DFT results

DFT-PBEsol gives Hf2Ni3Si4 (P-3m1) a volume of 15.0 Å³ per atom.

r2SCAN+D3(BJ) predicts that Sn2As2Se (R-3m) has a formation energy of 0.10 eV per atom.

DFT-PBEsol gives Au4In (I4/m) a lowest optical phonon at the zone centre (negative if imaginary) of 57.47 cm⁻¹.

DFT-r2SCAN gives Pb2Cd3SeTe4 (I4mm) (pressurized to 3 GPa) a density of states within about 0.2 eV of the Fermi level of 0.168 states/eV per atom.

DFT-PBEsol predicts that K2MgCoH6 (P-3m1) has a volume of 13.7 Å³ per atom.

DFT-r2SCAN predicts that AuAg2Te2 (C2/m) ((010) biaxial strain, ε = +2.4%) has a density of states within about 0.2 eV of the Fermi level of 0.235 states/eV per atom.

DFT-PBEsol gives Ti2MnPt2CuGa2 (P-4m2) an elastic constant C33 of 215.6 GPa, an elastic constant C44 of 95.43 GPa, a Poisson's ratio (Hill average) of 0.364, a longitudinal speed of sound in a polycrystal of 4.926 km/s, a transverse speed of sound in a polycrystal of 2.280 km/s and an elastic Debye temperature of 318.7 K.

DFT-HSE06 predicts that Ca3Mn2O7 (I4/mmm) (remark: not the ground state) has a theoretical band gap of 1.05 eV. In the lab, Ca3Mn2O7 (Cmc21) shows a band gap of 1.29 eV (polycrystal, 295 K, diffuse reflectance).